Within r2SCAN, FrRbSe$_4$ (space group C2/m) (remark: doubtful: it relaxed to a cell whose proportions differ from the given one's by over 8%) is found to have a cell volume per atom of 35.9 Å³ per atom.
Hf$_4$C$_3$N (space group Cmmm) was studied in PBEsol, where its cell volume per atom equals 12.0 Å³ per atom.
Within LDA, ScB$_3$As$_4$ (space group P-4m2) is found to have a cell volume per atom of 15.8 Å³ per atom.
Within OFR2, SrLaPd$_6$Au$_4$ (space group Immm) is found to have a cell volume per atom of 19.1 Å³ per atom.
WPtAu (space group I4mm) was studied in MACE-MPA-0 (machine-learned potential), where its cell volume per atom equals 16.2 Å³ per atom.
Ca$_2$SnO$_4$ (space group Pbam) (under 12 GPa) was studied in r2SCAN, where its cell volume per atom equals 12.1 Å³ per atom. As measured, Ca2SnO4 (Pbam) at ambient pressure has a volume of 13.02 Å³/atom (diffraction).
ScNi4Cu (space group F-43m) (at 2 GPa) was studied in HSE06, where its cell volume per atom equals 12.2 Å³ per atom.
Within r2SCAN, ZnMoO4 (space group P2/c) is found to have a cell volume per atom of 10.9 Å³ per atom. In the lab, ZnMoO4 (P-1) shows a volume of 14.27 Å³/atom (diffraction).
Within LDA, wurtzite BAs is found to have a cell volume per atom of 13.4 Å³ per atom. As measured, BAs (F-43m) has a volume of 13.63 Å³/atom (diffraction).
Mg$_3$BN$_3$ (space group P4/mmm) (under 10 GPa) was studied in LDA, where its cell volume per atom equals 9.7 Å³ per atom. In the lab, Mg3BN3 (P63/mmc) at ambient pressure shows a volume of 12.46 Å³/atom (diffraction).
Within SevenNet-0+D3(BJ) (machine-learned potential), AgCdI3 (space group C2/m) is found to have a cell volume per atom of 34.3 Å³ per atom.
Within PBEsol, antiperovskite Sr$_3$SnO is found to have a cell volume per atom of 26.5 Å³ per atom.
Within LDA, ordered PtS$_{0.5}$Se$_{0.5}$ (space group P-4m2) is found to have a cell volume per atom of 19.3 Å³ per atom.
Within PBEsol+D3(BJ), SiC (space group Cmmm) (+1.6% biaxial strain in the (001) plane) is found to have a cell volume per atom of 14.6 Å³ per atom. As measured, unstrained SiC (R3m) has a volume of 10.33 Å³/atom (diffraction).
Within r2SCAN, YNi (space group Pm-3m) is found to have a cell volume per atom of 19.1 Å³ per atom. In the lab, YNi (Pnma) shows a volume of 20.34 Å³/atom (diffraction).
MgCdZn$_2$Se$_4$ (space group Pmm2) was studied in PET-OMat-S (machine-learned potential), where its cell volume per atom equals 25.9 Å³ per atom.
Ba$_4$GeS$_5$ (space group I4) (under 2 GPa) was studied in LDA, where its cell volume per atom equals 28.0 Å³ per atom.
TiSiC2 (space group P-4m2) (+1% uniaxial strain along [001]) was studied in PBEsol, where its cell volume per atom equals 11.6 Å³ per atom.
Within vdW-DF-cx, BaCa$_2$Zn (space group P4/mmm) is found to have a cell volume per atom of 35.4 Å³ per atom.
ScSbFe$_2$O$_6$ (space group R3) was studied in r2SCAN (remark: not the ground state), where its cell volume per atom equals 11.3 Å³ per atom.
InGa$_2$Al$_2$As$_5$ (space group I-4m2) was studied in SevenNet-0 (machine-learned potential), where its cell volume per atom equals 24.7 Å³ per atom.
Li$_2$MgCdSb$_2$ (space group P-4m2) was studied in r²SCAN+D3(BJ), where its cell volume per atom equals 24.1 Å³ per atom.
Ba$_2$RhPd (space group R3m) (under uniaxial strain of +1.5% in the [1-100] direction) was studied in r²SCAN+rVV10, where its cell volume per atom equals 37.0 Å³ per atom.
Within PET-OMAD-S (machine-learned potential), Ca$_2$BeN$_2$ (space group I4/mmm) is found to have a cell volume per atom of 14.2 Å³ per atom.